Simulation summary

Rb$_2$CuVS$_4$ in Fddd by r2SCAN+rVV10 (remark: without LO-TO splitting) -> highest Γ-point phonon frequency 488 1/cm
hexagonal Tb(OH)$_3$ in P6$_3$/m by DFT-r2SCAN (remark: without LO-TO splitting) -> highest Γ-point phonon frequency 3799 1/cm
AuAl$_5$Te$_8$ in P$\bar{4}$2m by r2SCAN+rVV10 (remark: without LO-TO splitting) -> highest Γ-point phonon frequency 363 1/cm
RbLi2(BH4)3 in #180 by DFT-r2SCAN (remark: has imaginary modes; without LO-TO splitting) -> highest Γ-point phonon frequency 2474 1/cm
GdScO$_3$ in Imma by DFT-r2SCAN (remark: has imaginary modes; without LO-TO splitting) -> highest Γ-point phonon frequency 701 1/cm [measured: GdScO3 (Pnma): highest zone-centre phonon 669 cm⁻¹ (single crystal, polarized Raman scattering at room temperature)]
MnAs$_2$O$_4$ in P4$_2$/mbc by r2SCAN+U (remark: without LO-TO splitting) -> highest Γ-point phonon frequency 820 1/cm
UNCl in P4/nmm by r2SCAN+U (remark: without LO-TO splitting) -> highest Γ-point phonon frequency 569 1/cm
Ca$_2$ZnF$_6$ in P2$_1$/c by DFT-r2SCAN (remark: without LO-TO splitting) -> highest Γ-point phonon frequency 461 1/cm
NaBa$_4$Bi$_3$O$_{12}$ in Im$\bar{3}$m by DFT-r2SCAN (remark: has imaginary modes; without LO-TO splitting) -> highest Γ-point phonon frequency 682 1/cm
SrNiSi$_2$O$_6$ in C2/c by r2SCAN+U (remark: without LO-TO splitting) -> highest Γ-point phonon frequency 1035 1/cm
C$_6$H$_3$Li$_2$N$_3$O$_7$ in P2$_1$ by r2SCAN+rVV10 (remark: without LO-TO splitting) -> highest Γ-point phonon frequency 3196 1/cm
Ca$_3$BiSb in Pmmn by r2SCAN+rVV10 (remark: has imaginary modes; without LO-TO splitting) -> highest Γ-point phonon frequency 240 1/cm